When HfNb3N4 in C2/c is calculated with DFT (r2SCAN), the mean atomic volume is 10.9 A^3/atom.
When KNbO3 in Amm2 is calculated with DFT (PBE), the mean atomic volume is 13.4 A^3/atom. Measurements on it find a volume of 12.94 Å³/atom (diffraction).
When Sr2TiSnO6 in Fm-3m (-2% biaxial strain in the (001) plane) is calculated with DFT (PBEsol), the mean atomic volume is 12.2 A^3/atom.
We ran DFT (PBEsol) on Ta2Cr2TiC5 in I4/mmm and found that its mean atomic volume is 9.9 A^3/atom.
When GaBSb2 in R3m is calculated with DFT (PBEsol), the mean atomic volume is 23.0 A^3/atom.
We ran MACE-MPA-0 (machine-learned potential) on TiTaO4 in P-42_1m (-0.75% biaxial strain in the (001) plane) and found that its mean atomic volume is 11.4 A^3/atom.
When MoSb2 in Pnnm (+1.6% biaxial strain in the (001) plane) is calculated with DFT (PBEsol), the mean atomic volume is 22.4 A^3/atom.
When GaAl2PAs2 in P3m1 (-2.4% biaxial strain in the (0001) plane) is calculated with GFN1-xTB (tight binding), the mean atomic volume is 21.4 A^3/atom.
We ran DFT (PBE) on SrCaPt3O8 in R3m (-2.4% uniaxial strain along [11-20]) and found that its mean atomic volume is 14.0 A^3/atom.
When face-centered cubic Ta is calculated with DFT (PBE), the mean atomic volume is 18.8 A^3/atom. Measurements on Ta (P-421m) find a volume of 18.41 Å³/atom (diffraction).
We ran MACE-MPA-0 (machine-learned potential) on Nb2Mo2Ge3Si5 in Amm2 and found that its mean atomic volume is 14.7 A^3/atom.
When Pt3PdSi4 in Pm (+2.4% biaxial strain in the (100) plane) is calculated with DFT (PBEsol), the mean atomic volume is 15.2 A^3/atom.
When CoPd3Ge2Si2 in Pm (at 6 GPa) is calculated with optB88-vdW, the mean atomic volume is 14.7 A^3/atom.
When YLaCo2Si2 in P4mm (at 4 GPa) is calculated with DFT (PBEsol), the mean atomic volume is 17.3 A^3/atom.
When PdPt5Al6 in C2/m is calculated with DFT (PBEsol), the mean atomic volume is 14.3 A^3/atom.
When CoAl2O4 in Fd-3m is calculated with SevenNet-l3i5 (machine-learned potential) (remark: not the ground state), the mean atomic volume is 9.8 A^3/atom.
When Sc2Ge2Se5 in P-3m1 is calculated with rev-vdW-DF2, the mean atomic volume is 23.5 A^3/atom.
We ran optB88-vdW on NiSi2 in Fm-3m and found that its mean atomic volume is 13.6 A^3/atom. As measured, it has a volume of 13.17 Å³/atom (diffraction).
We ran DFT (PBE) on InGaAl2Sb4 in P-4m2 (-2% uniaxial strain along [110]) and found that its mean atomic volume is 31.4 A^3/atom.
We ran PBE+D3(BJ)-ATM on SnZrO3 in R3m (-0.5% biaxial strain in the (0001) plane) and found that its mean atomic volume is 14.7 A^3/atom.
When ZnTe in P6_3mc is calculated with MACE-MPA-0+D3(BJ) (machine-learned potential), the mean atomic volume is 28.7 A^3/atom. Measurements on ZnTe (F-43m) find a volume of 28.22 Å³/atom (diffraction).
When Mn2CoNiSb2 in R3m is calculated with DFT (PBEsol), the mean atomic volume is 16.0 A^3/atom.
When InB3N4 in Imm2 is calculated with PBE+D3(BJ), the mean atomic volume is 11.5 A^3/atom.
When LaOs3Si2 in P6/mmm is calculated with DFT (PBE), the mean atomic volume is 17.1 A^3/atom.